First-principles data

Task: estimate the r²SCAN result for cubic NbCoNiAl intermetallic (F-43m, no. 216) (uniaxial strain ∥ [111]: +2%).
Answer: volume per atom 13.4 Å^3/atom

Q: What does HISS give for cubic titanium germanide TiGe (P2$_{1}$3, no. 198)?
A: The volume per atom is 15.9 Å^3/atom.

Task: estimate the GGA-PBEsol result for tetragonal rubidium gold carbide RbAuC$_{2}$ (P4$_{2}$/mmc, no. 131).
Answer: volume per atom 26.4 Å^3/atom

Q: What does GGA-PBEsol give for tetragonal HfTiN$_{2}$O (I4mm, no. 107)?
A: The volume per atom is 15.5 Å^3/atom.

Task: estimate the HSE result for monoclinic K$_{2}$CdSnS$_{3}$Se (Cm, no. 8).
Answer: volume per atom 29.3 Å^3/atom

Q: What does GFN1-xTB (tight binding) give for trigonal tin silicide SnSi$_{5}$ (P3m1, no. 156) (+3% equibiaxial strain in (0001))?
A: The volume per atom is 24.5 Å^3/atom.

Task: estimate the r²SCAN result for monoclinic ordered Mg$_{0.25}$Cd$_{0.5}$Hg$_{0.25}$Te (Pm, no. 6) (at 2 GPa).
Answer: volume per atom 33.4 Å^3/atom

Task: estimate the HSE result for rhombohedral ZrNb$_{2}$Si$_{2}$C$_{5}$ (R3m, no. 160).
Answer: volume per atom 13.0 Å^3/atom

Q: What does r²SCAN give for hexagonal YHg$_{2}$ intermetallic (P6/mmm, no. 191)?
A: The volume per atom is 23.9 Å^3/atom.
As measured, YHg2 (P6/mmm) has a volume of 23.23 Å³/atom (diffraction).

Task: estimate the HSE result for cubic MgZrIrIn intermetallic (F-43m, no. 216).
Answer: volume per atom 17.8 Å^3/atom

Task: estimate the GGA-PBEsol result for cubic ordered Cd$_{0.75}$Hg$_{0.25}$S (P-43m, no. 215).
Answer: volume per atom 24.9 Å^3/atom

Q: What does GGA-PBEsol give for tetragonal V$_{8}$Rh intermetallic (I4/mmm, no. 139) (uniaxial strain ∥ [001]: -1.2%)?
A: The volume per atom is 12.9 Å^3/atom.